Computed values

Task: estimate the OFR2 result for Ir substituting for Pt in PtPd3 (space group P-6m2) (1 in 9) (remark: doubtful: it includes the strain energy of another functional's geometry).
Answer: ΔE_sub 0.37 eV

Q: What does PET-OMat-S (machine-learned potential) give for Be at the Ga position (Be_Ga) in rock-salt gallium nitride (1 in every 27 substituted)?
A: The ΔE_sub is -0.43 eV.

Q: What does PBEsol give for the (110) facet of ScHfN2 (space group P4/mmm) (11.2-Å-thick slab)?
A: The computed bandgap energy is 0.00 eV.

Task: estimate the PBEsol result for LaRhNiSnSb (space group P4/nmm).
Answer: average volume per atom 20.1 Å³/atom

Task: estimate the r2SCAN+rVV10 result for the (010) facet of MnSbS2Cl (space group Pnma) (3.8-Å-thick slab) (remark: not the ground state).
Answer: EA 3.96 eV

Task: estimate the PBEsol result for Zn2OS (space group I-42d) (remark: without LO-TO splitting).
Answer: highest phonon wavenumber at q = 0 (without LO–TO splitting) 466 cm-1

Q: What does HSE06 give for the (10-10) surface of InGeO3 (space group P-31m) (13.9 Å film)?
A: The ⟨d_NN⟩ is 1.849 Å, the slab thickness between the outermost nuclei is 12.19 Å and the shortest nearest-neighbor distance is 1.775 Å.

Q: What does HISS+SOC give for the (010) surface of MgCd2Zn2S5 (space group Cm) (7.9 Å film)?
A: The computed bandgap energy is 3.77 eV.

Task: estimate the HSE06 result for a neutral missing As atom (v_As) (next to 2 Al and 2 In) in ordered In0.25Ga0.5Al0.25As (space group Pmm2) (32 atoms per supercell).
Answer: computed width of the largest electronic gap close to E_F 0.595 eV and computed energy separation between the highest filled and lowest empty states 0.000 eV

Task: estimate the HISS result for the (010) surface of Ti4CoAl3 (space group Cm) (6.0 Å film).
Answer: mean density of states in a window of roughly ±0.2 eV centred on E_F 0.511 states/eV per atom

Task: estimate the r²SCAN result for ZnTa2O6 (zinc tantalate) (space group Imm2).
Answer: average volume per atom 12.0 Å³/atom
In experiments on ZnTa2O6 (Pbcn), the volume is 11.32 Å³/atom (diffraction).

Task: estimate the r2SCAN+D3(BJ) result for a 2D sheet of ZrTi2Sn2S10 (space group C2/m) (2-layer-thick film).
Answer: EA 5.89 eV

Task: estimate the PBEsol result for LaIrRhSnP (space group P4/nmm).
Answer: mean density of states in a window of roughly ±0.2 eV centred on E_F 0.406 states/eV per atom, isotropic shear modulus μ (Hill approximation) 71.43 GPa, E_VRH 186.2 GPa, C11 232.6 GPa, C12 130.8 GPa and C13 113.6 GPa

Task: estimate the HSE06 result for Al at the Ge position (Al_Ge) (site 2 of 3) in ZrNi6Ge6 (space group P-31m) (1 in every 18 substituted) (remark: doubtful: it includes the strain energy of another functional's geometry).
Answer: ΔE_sub -0.69 eV

Task: estimate the PBEsol result for HfZrIrGa3 (space group R3m).
Answer: average volume per atom 16.3 Å³/atom

Q: What does r2SCAN+rVV10 give for P at the Bi position (P_Bi) in LaNiBi (space group P63/mmc) (1 in every 12 substituted)?
A: The mean density of states in a window of roughly ±0.4 eV centred on E_F is 0.479 states/eV per atom.

Task: estimate the r2SCAN+D3(BJ)-ATM result for W at the Ti position (W_Ti) (site 1 of 2) in h-barium titanate (1 in every 6 substituted).
Answer: ΔE_sub 3.89 eV

Task: estimate the HSE06 result for substitutional Na (Na_W) (14-fold site) in beta-tungsten (1 in every 32 substituted).
Answer: mean density of states in a window of roughly ±0.4 eV centred on E_F 0.335 states/eV per atom

Task: estimate the HSE06 result for As at the Te position (As_Te) (site 3 of 4) in ordered Mg0.2Cd0.8Se0.2Te0.8 (space group Cm) (1 in every 12 substituted) (remark: doubtful: it includes the strain energy of another functional's geometry).
Answer: ΔE_sub 2.31 eV

Task: estimate the r²SCAN result for a neutral missing Ti atom (v_Ti) (site 1 of 2) in ordered Ta1.5Nb0.5TiC3 (space group P3m1) (48-atom supercell, referenced to the pure elements).
Answer: formation enthalpy 6.60 eV

Task: estimate the r²SCAN result for CSi7 (space group C2/m).
Answer: mean density of states in a window of roughly ±0.2 eV centred on E_F 0.365 states/eV per atom

Q: What does PBEsol give for C substituting for N in Hf4ZnN2S (space group P-6m2) (1 in 8)?
A: The mean density of states in a window of roughly ±0.4 eV centred on E_F is 0.297 states/eV per atom.

Task: estimate the r²SCAN result for Nb3WAl2C2 (space group P3m1).
Answer: unit-cell parameter a 3.083 Å and c-axis lattice parameter 13.79 Å

Q: What does r²SCAN give for RaF2 (space group Fm-3m)?
A: The longitudinal sound velocity v_l (polycrystalline) is 3.556 km s⁻¹, the S-wave velocity of the polycrystalline material is 1.816 km s⁻¹ and the elastic Debye temperature θ_D is 217.0 K.

Q: What does r²SCAN give for La6GeSe5 (space group C2/m)?
A: The mean density of states in a window of roughly ±0.4 eV centred on E_F is 0.498 states/eV per atom.

Q: What does r²SCAN give for Cd substituting for In (next to 4 P) in AgIn3P2Se2 (space group P-4m2) (1 in 12)?
A: The unit-cell parameter a is 4.186 Å, the c-axis lattice parameter is 12.23 Å, the mean dopant-site bond length (CN = 4) is 2.556 Å and the change in average atomic volume is -0.386 %.

Q: What does HSE06 give for the (110) facet of RuCo2Ni2Al5 (space group P4mm) (8.2-Å-thick slab)?
A: The mean density of states in a window of roughly ±0.2 eV centred on E_F is 0.344 states/eV per atom, the spin polarization around the Fermi energy is 10.42 % and the maximum atom-resolved spin moment is 1.545 Bohr magnetons.

Q: What does PBEsol give for ordered Fe2CoSi0.5Ge0.5 (space group P-4m2)?
A: The net spin moment is 1.23 μ_B/atom.

Q: What does r2SCAN+D3(BJ)-ATM give for a neutral missing Sb atom (v_Sb) (6-fold site) in BaPd6Sb4 (space group P-6m2) (33-atom supercell, referenced to the pure elements)?
A: The formation enthalpy is 1.55 eV.

Task: estimate the HSE06 result for a film, in (010) orientation, of CaAuZn2 (~10 Å thick, indexed on the ordered crystal's axes, outermost Ca replaced by Li).
Answer: computed bandgap energy 0.00 eV

Task: estimate the PBEsol+SOC result for Si at the In position (Si_In) in B1 indium arsenide (25% Si-doped).
Answer: mean density of states in a window of roughly ±0.4 eV centred on E_F 0.441 states/eV per atom

Q: What does TASK give for Cu2HgSnS4 (space group I-42m)?
A: The computed width of the largest electronic gap close to E_F is 0.312 eV and the computed energy separation between the highest filled and lowest empty states is 0.312 eV.
In experiments on Cu2HgSnS4 (I-42m), the band gap is 0.83 eV (powder, UV/Vis/NIR diffuse reflectance).